First-principles data

CdZn4Se4S in Imm2 was studied in r2SCAN meta-GGA, where its mean atomic volume equals 23 A^3/atom.

Within r2SCAN+rVV10, Bi$_2$Ge$_3$S$_6$ in R3m is found to have a mean atomic volume of 23 A^3/atom.

Within r2SCAN+U, Li$_4$CrSbO$_6$ in C2 is found to have a mean atomic volume of 9 A^3/atom.

vacancy-ordered double perovskite Cs$_2$TcCl$_6$ was studied in r2SCAN+rVV10, where its mean atomic volume equals 29 A^3/atom.

SrRhP in P21/c was studied in r2SCAN+rVV10, where its mean atomic volume equals 21 A^3/atom.

Sm$_2$TcAl$_3$ in P6$_3$/mmc was studied in r2SCAN meta-GGA, where its mean atomic volume equals 20 A^3/atom.

HgAs$_2$ in P$\bar{3}$m1 was studied in r2SCAN+rVV10, where its mean atomic volume equals 27 A^3/atom.

IrAl$_5$ in I4/mcm was studied in r2SCAN meta-GGA, where its mean atomic volume equals 17 A^3/atom.

Within r2SCAN+rVV10, Ni$_7$InAs$_2$ in I4/mmm is found to have a mean atomic volume of 13 A^3/atom.

SmCrO3 in Pnma was studied in r2SCAN+U, where its mean atomic volume equals 11 A^3/atom. In the lab, SmCrO3 (Pm-3m) shows a volume of 11.50 Å³/atom (diffraction).

Sr$_8$Sb$_4$OF$_2$ in I4/mmm was studied in r2SCAN+rVV10, where its mean atomic volume equals 29 A^3/atom.

CeHg2Bi in P4/mmm was studied in r2SCAN meta-GGA, where its mean atomic volume equals 28 A^3/atom.

tetragonal SrHfO$_3$ in I4/mcm was studied in r2SCAN meta-GGA, where its mean atomic volume equals 14 A^3/atom.

Within r2SCAN meta-GGA, K3Ag(SCN)4 in P21/c is found to have a mean atomic volume of 22 A^3/atom. In the lab, K3Ag(SCN)4 (P21/c) shows a volume of 21.78 Å³/atom (293 K, diffraction).

Within r2SCAN meta-GGA, SrZrSe3 in Pnma is found to have a mean atomic volume of 26 A^3/atom.

Within r2SCAN meta-GGA, GaS in R3m is found to have a mean atomic volume of 23 A^3/atom. Experimentally, GaS (P63/mmc) has a volume of 21.57 Å³/atom (diffraction).